Compound	Space group	Case	Functional	Remark	Result	experiment
LuGa3O6	Cm	-	PBE+D3(BJ)	doubtful: it includes the strain energy of another functional's geometry	E_form -2.26 eV/atom	-
PtSe2	-	sheet	DFT-PBEsol	-	valence band maximum below the vacuum level 5.73 eV	-
W2LiO4	Fd-3m	-	DFT-PBEsol	-	V/N 10.2 Å3/atom	-
HfVTi2O8	Cmm2	+1% biaxial strain in the (100) plane, other dimensions held	DFT-PBEsol	-	largest local spin magnetic moment μ_spin 0.897 μB; average of the two in-plane principal stresses (tension taken as positive) 4.833 GPa	-
AlAg2Li	Fm-3m	-	DFT-PBEsol	-	calculated band-gap energy 0.00 eV	-
NaMgBO3	C2/c	+1% uniaxial strain along [100]	DFT-PBE	-	calculated min. direct gap 3.567 eV	-
IrCu	C2/m	-	r2SCAN+D3(BJ)	-	V/N 13.5 Å3/atom	-
AlGa	P4/mmm	-	DFT (LDA)	-	density of states within about 0.2 eV of the Fermi energy 0.364 states/eV per atom; Fermi velocity averaged over the Fermi surface 14.99 10⁵ m/s	-
HgZn2PBi	P4mm	-	PET-OMat-S (machine-learned potential)	doubtful: it includes the strain energy of another functional's geometry	E_form 0.12 eV/atom	-
CdHg2S3	P3m1	-	DFT-PBEsol	-	lowest optical phonon frequency at Γ (imaginary shown as negative) 24.11 cm-1	-
Mo2WTaC4	P-6m2	uniaxial strain ∥ [1-100]: +3%	DFT-PBEsol	-	lattice parameter a 3.663 Å; c 8.572 Å; mass density 10.37 g/cc; ⟨dNN⟩ 2.081 Å; minimum first-shell coordination distance d_min of Mo 2.080 Å; largest Mo–ligand distance in the first coordination shell 2.163 Å	-
Mo3HfN4	P4/mmm	-	optB88-vdW	doubtful: it includes the strain energy of another functional's geometry	E_form -0.67 eV/atom	-
L12 Cu3Au	-	uniaxial [001] strain of +3%, laterally clamped	EAM (force field)	-	lowest optical phonon frequency at Γ (imaginary shown as negative) 112.0 cm-1	-
Sr2SbNbO6	Pmm2	-	PW91	doubtful	effective mass of electrons 2.00 m₀	-
vacancy-ordered double perovskite PtCs2Cl6	-	uniaxial strain ∥ [111]: -0.5%	DFT (LDA)	-	calculated min. direct gap 1.858 eV	unstrained PtCs2Cl6 (Fm-3m): optical gap 2.16 eV (powder)
VZr2HfN4	P4mm	+2% equibiaxial strain in (001)	DFT-PBE	-	density of states within about 0.2 eV of the Fermi energy 0.480 states/eV per atom; degree of spin polarisation around EF 34.64 %; largest local spin magnetic moment μ_spin 1.702 μB; strain-induced change in total energy 14.59 meV per atom; average of the two in-plane principal stresses (tension taken as positive) 9.986 GPa	-
CoRuMn2Ge2	P-6m2	-	PET-OMat-S (machine-learned potential)	-	C44 15.48 GPa	-
rock salt LiCl	Fm-3m	+1% equibiaxial strain in (001)	HSE06@PBE	-	calculated band-gap energy 7.71 eV	unstrained LiCl (Fm-3m): band gap 9.5 eV (approximate, exciton absorption not clearly separated, optical absorption)
CoIrRuW	Pmmm	uniaxial strain ∥ [100]: +1.5%	DFT-PBEsol	-	density of states within about 0.2 eV of the Fermi energy 0.536 states/eV per atom; Fermi velocity averaged over the Fermi surface 4.654 10⁵ m/s; strain-induced change in total energy 3.294 meV per atom; σ (uniaxial, tension positive) 5.342 GPa	-
BeO	Fm-3m	-	DFT-PBEsol	doubtful: it includes the strain energy of another functional's geometry	energy per atom referenced to the P42/mnm structure 414.6 meV per atom	-
SnPdRhFe	F-43m	under an applied pressure of 15 GPa	DFT-PBEsol	-	lattice parameter a 6.085 Å; mass density 11.32 g/cc; ⟨dNN⟩ 2.635 Å; ⟨d⟩ from the Fe site to its 8 NNs 2.635 Å	-
VCoSi	F-43m	-2% biaxial strain in the (001) plane	DFT-PBE	-	harmonic average of the effective mass of holes over crystal directions 0.660 m₀; strain-induced change in total energy 11.93 meV per atom; average of the two in-plane principal stresses (tension taken as positive) -7.322 GPa	-
CdSnSe2	P4/mmm	-	DFT-PBEsol	-	lowest optical phonon frequency at Γ (imaginary shown as negative) 39.58 cm-1	-
CaZn5	P6/mmm	-	DFT-r2SCAN	doubtful: it includes the strain energy of another functional's geometry	E_form -0.25 eV/atom	formation enthalpy -33 kcal/mol, or -0.239 eV/atom (hexagonal, 298 K)
Ti3AlC	Pm-3m	-	DFT-PBEsol	-	V/N 14.2 Å3/atom	-
ordered MoReS2.5Se1.5	Pm	uniaxial strain ∥ [010]: +0.8%	PBE+D3(BJ)	-	calculated band-gap energy 0.00 eV	-
LiSbBr4	-	sheet	AM05	-	effective mass of electrons 0.42 m₀	-
full-Heusler InNi2Sc	-	-	DFT-PBE	-	density of states within about 0.2 eV of the Fermi energy 0.639 states/eV per atom; Fermi velocity averaged over the Fermi surface 4.824 10⁵ m/s; Hill shear modulus 52.37 GPa; aggregate Young's modulus Y (VRH) 137.0 GPa; C11 163.1 GPa; C12 96.59 GPa	-
ordered In0.25Al0.75Sb0.25As0.75	R3m	-	MACE-MPA-0 (machine-learned potential)	-	Hill shear modulus 24.76 GPa; aggregate Young's modulus Y (VRH) 65.41 GPa; C11 99.22 GPa; C12 41.91 GPa; C13 38.13 GPa; C33 113.0 GPa	-
CdPbSSe	P4/mmm	-	PET-OMat-S (machine-learned potential)	-	Hill shear modulus 26.32 GPa; aggregate Young's modulus Y (VRH) 67.65 GPa; C11 80.85 GPa; C12 47.96 GPa; C13 22.96 GPa; C33 123.9 GPa	-
fcc In	-	-	LAK	-	density of states within about 0.2 eV of the Fermi energy 0.427 states/eV per atom; Fermi velocity averaged over the Fermi surface 15.13 10⁵ m/s	-
CuSe	P4/nmm	+0.8% biaxial strain in the (001) plane	PBE+D3(BJ)	-	calculated band-gap energy 0.00 eV	-